With r2SCAN, we obtain for Ce2Co4GeP3 (P-4m2) a volume of 15 Å³/atom.
Calculations on dipotassium peroxide (Immm, no. 71) with r2SCAN yield a volume of 19 Å³/atom. In experiments on K2O2 (Cmce), the volume is 19.10 Å³/atom (diffraction).
With r2SCAN, we obtain for PdPt2F9 (C2) a volume of 14 Å³/atom.
With r2SCAN, we obtain for Sc4C2S (Cmcm) a volume of 16 Å³/atom.
With r2SCAN, we obtain for Ba₄Sr₁₅Mg (P4/mmm, no. 123) a volume of 56 Å³/atom.
With r2SCAN, we obtain for Rb₃AcNb₂O₈ (P-3m1, no. 164) a volume of 21 Å³/atom.
Calculations on Ba2CuAu3Ga4 (P-4m2) with r2SCAN yield a volume of 22 Å³/atom.
Calculations on CaMgCuGa (C2/m) with r2SCAN yield a volume of 21 Å³/atom.
Calculations on LiPSe₂ (Cc, no. 9) with r2SCAN yield a volume of 22 Å³/atom.
Calculations on K₂HoPuO₆ (Fm-3m, no. 225) with r2SCAN yield a volume of 15 Å³/atom.
Calculations on BaCuV₂O₇ (Pnma, no. 62) with r2SCAN+U yield a volume of 14 Å³/atom. In the lab, it shows a volume of 14.17 Å³/atom (diffraction).
With r2SCAN, we obtain for TmCuAl (P-62m, no. 189) a volume of 18 Å³/atom.